Calculated properties

formula	symmetry	functional	remark	result	expt.
Hf₄O₅	I4/m	DFT-PBEsol	-	enthalpy of formation -2.74 eV per atom	-
Cu₄Co₃IrTe₈	R-3m	DFT-PBEsol	-	DOS near E_F (about ±0.4 eV) 0.425 states/eV per atom; Hill-averaged shear modulus G_H 15.98 GPa; Young's modulus (Voigt–Reuss–Hill average) 44.61 GPa; elastic constant C11 84.79 GPa; elastic constant C12 42.64 GPa; elastic constant C13 58.26 GPa	-
Mg₄Pd₃In	P4/mmm	PET-OMat-S (machine-learned potential)	doubtful: it relaxed to a cell whose proportions differ from the given one's by over 8%	enthalpy of formation -0.56 eV per atom	-
HfCo₃B₂	P6/mmm	r2SCAN+rVV10	-	volume 10.0 Å3/atom	volume = 10.27 Å³/atom (diffraction)
MnIrZn₄	C2/m	DFT (r2SCAN)	-	DOS near E_F (about ±0.4 eV) 0.225 states/eV per atom; Hill-averaged shear modulus G_H 79.16 GPa; Young's modulus (Voigt–Reuss–Hill average) 201.0 GPa; largest local magnetic moment (spin contribution) 3.996 μB; ν_VRH 0.270; speed of sound (longitudinal, polycrystalline) 4.947 km/s	-
Pb₂ZrTiO₆	P4/mmm	DFT (r2SCAN)	-	hole eff. mass (directional harmonic avg.) 0.473 mₑ; median of the optical transition energies 6.098 eV	-
WIr2Co	Amm2	hybrid DFT (HSE06)	-	DOS near E_F (about ±0.2 eV) 0.276 states/eV per atom; electron spin polarization in an energy window around E_F 31.34 %; largest local magnetic moment (spin contribution) 2.014 μB	-
RhCo₇	Fm-3m	DFT (r2SCAN)	-	magnetic moment per atom 1.77 μB per atom	-